First-principles data

* intermetallic BaHgBi (P6_3/mmc), at p = 1 GPa: DFT-r2SCAN mean atomic volume 34.6 Å^3/atom
* YAlO3 (I4/mcm): DFT-PBEsol mean atomic volume 10.0 Å^3/atom [measured: YAlO3 (P63/mmc): volume 12.34 Å³/atom (diffraction)]
* α-GaN: LAK mean atomic volume 11.8 Å^3/atom [measured: volume 11.52 Å³/atom (diffraction)]
* ordered Hf0.5Ti0.5N (P4/mmm), biaxially strained by -1.5% in the (001) plane: LAK density of states within about 0.2 eV of the Fermi energy 0.410 states/eV per atom, mean Fermi speed 7.247 10⁵ m/s, elastic strain energy 10.03 meV/atom, ⟨σ∥⟩ (tension positive) -10.22 GPa
* D022 Pt3V (I4/mmm): DFT-PBE (remark: not the ground state) total magnetic moment per atom 0.16 μB per atom [measured: saturation moment per atom 0.025 μB (4.2 K, high-field magnetization to 150 kOe)]
* ordered MgS0.8Se0.2 (R3m): PBE0+D3(BJ) calculated energy gap 4.31 eV
* Mg2Zn2S3Se (Amm2), +1% biaxial strain in the (100) plane: DFT-PBE unit-cell edge length a 3.949 angstrom, cell length b 8.069 angstrom, cell length c 11.43 angstrom, mass density 3.234 g cm⁻³, mean nearest-neighbor separation 2.423 angstrom, min. S–1NN distance 2.392 angstrom
* GeZnSSe (Pmm2): PET-MAD-S 1.6 (machine-learned potential) enthalpy of formation -0.40 eV/atom